Computed values

Within DFT-r2SCAN, trigonal Al2TiHf3C2 (space group P-3m1, no. 164) (17% unlike-species pairs, P-3m1 ordering) is found to have a D_calc of 8.649 g cm⁻³, a mean nearest-neighbour distance of 2.398 Å, a lattice constant a of 3.215 Å and a c-axis lattice parameter of 28.36 Å. Within DFT-PBEsol, tetragonal Pb2Ru2Gd (space group I4/mmm, no. 139) is found to have a D_calc of 11.48 g cm⁻³, a mean nearest-neighbour distance of 2.790 Å, a lattice constant a of 4.516 Å, a c-axis lattice parameter of 10.98 Å and a Pb-site bond length averaged over the 5 nearest neighbours of 2.662 Å. cubic RuCo2Si (space group Fm-3m, no. 225) was studied in DFT-PBE, where its D_calc equals 8.532 g cm⁻³, its mean nearest-neighbour distance equals 2.499 Å, its lattice constant a equals 5.772 Å and its Ru-site bond length averaged over the 8 nearest neighbours equals 2.499 Å. monoclinic BiSbSe3 (space group C2/m, no. 12) was studied in PBE+D3(BJ), where its D_calc equals 7.085 g cm⁻³, its mean nearest-neighbour distance equals 2.715 Å, its lattice constant a equals 14.58 Å, its b equals 3.995 Å, its c-axis lattice parameter equals 9.158 Å and its lattice parameter β (conventional cell) equals 93.70 °. Within DFT-PBE, orthorhombic Hf2PbSrO6 (space group Pmm2, no. 25) is found to have a D_calc of 8.634 g cm⁻³, a mean nearest-neighbour distance of 2.168 Å, a lattice constant a of 4.141 Å, a b of 8.300 Å, a c-axis lattice parameter of 4.185 Å and a Hf-site bond length averaged over the 6 nearest neighbours of 2.086 Å. rhombohedral ZnMg6S7 (space group R-3m, no. 166) was studied in DFT-PBEsol, where its D_calc equals 3.015 g cm⁻³, its mean nearest-neighbour distance equals 2.573 Å, its lattice constant a equals 3.647 Å, its c-axis lattice parameter equals 62.48 Å and its S-site bond length averaged over the 6 nearest neighbours equals 2.578 Å. Within DFT-PBE, monoclinic SnSiN2O (space group Cc, no. 9) is found to have a D_calc of 4.146 g cm⁻³, a mean nearest-neighbour distance of 1.749 Å, a lattice constant a of 9.699 Å, a b of 5.998 Å, a c-axis lattice parameter of 5.259 Å and a lattice parameter β (conventional cell) of 92.03 °. Within DFT-PBE, cubic K2SiF6 (uniaxial [001] strain of -0.8%) is found to have a D_calc of 2.604 g cm⁻³, a mean nearest-neighbour distance of 1.990 Å, a shortest Si–neighbor distance in the first coordination shell of 1.719 Å, a first-shell Si bond distance (max.) of 1.721 Å and an average strain perpendicular to the loading direction of 0.247 %. Experimentally, unstrained K2SiF6 (cubic, Fm-3m) has a density of 2.67 g/cm³ (290 K). Within DFT-PBEsol, galena (PbS) (space group Fm-3m, no. 225) is found to have a D_calc of 7.759 g cm⁻³, a mean nearest-neighbour distance of 2.947 Å, a lattice constant a of 5.895 Å and a Pb-site bond length averaged over the 6 nearest neighbours of 2.947 Å. In experiments on PbS (Fm-3m), the density is 7.6 g/cm³ (galena) and a = 5.94 Å (295 K, synchrotron X-ray powder diffraction). Within DFT-r2SCAN, ScNiP (space group F-43m) is found to have a D_calc of 4.943 g cm⁻³, a mean nearest-neighbour distance of 2.449 Å, a lattice constant a of 5.656 Å and a P-site bond length averaged over the 4 nearest neighbours of 2.449 Å. hexagonal GaTe (space group P63/mmc) was studied in r²SCAN+D3(BJ), where its D_calc equals 5.389 g cm⁻³, its mean nearest-neighbour distance equals 2.545 Å, its lattice constant a equals 4.068 Å, its c-axis lattice parameter equals 16.97 Å and its Te-site bond length averaged over the 3 nearest neighbours equals 2.664 Å. In experiments on it, a = 4.06, c = 16.96 Å (GaS type). In experiments on GaTe (monoclinic, C2/m), the density is 5.44 g/cm³. monoclinic HfSiC2 (space group Pm, no. 6) was studied in DFT (LDA), where its D_calc equals 8.131 g cm⁻³, its mean nearest-neighbour distance equals 1.944 Å, its lattice constant a equals 5.475 Å, its b equals 3.219 Å, its c-axis lattice parameter equals 13.53 Å and its lattice parameter β (conventional cell) equals 98.88 °. w-InN was studied in DFT-PBEsol, where its D_calc equals 6.901 g cm⁻³, its mean nearest-neighbour distance equals 2.157 Å, its lattice constant a equals 3.539 Å, its c-axis lattice parameter equals 5.716 Å and its N-site bond length averaged over the 4 nearest neighbours equals 2.159 Å. In the lab, it shows a density of 6.81 g/cm³ (298 K) and a = 3.548 Å (hexagonal). Within DFT-PBEsol, Hf2VO6 (space group P-3m1) is found to have a D_calc of 9.283 g cm⁻³, a mean nearest-neighbour distance of 2.091 Å, a lattice constant a of 3.505 Å, a c-axis lattice parameter of 8.472 Å and a V-site bond length averaged over the 8 nearest neighbours of 2.074 Å. tetragonal SnZrPb2O6 (space group I4mm, no. 107) was studied in DFT-PBEsol, where its D_calc equals 8.537 g cm⁻³ and its mean nearest-neighbour distance equals 2.138 Å. Zr2Ni2GeSi (space group Pmn21) was studied in DFT (LDA), where its D_calc equals 7.586 g cm⁻³, its mean nearest-neighbour distance equals 2.462 Å, its lattice constant a equals 3.789 Å, its b equals 6.429 Å, its c-axis lattice parameter equals 7.199 Å and its Zr-site bond distance averaged over the first neighbor shell equals 2.905 Å.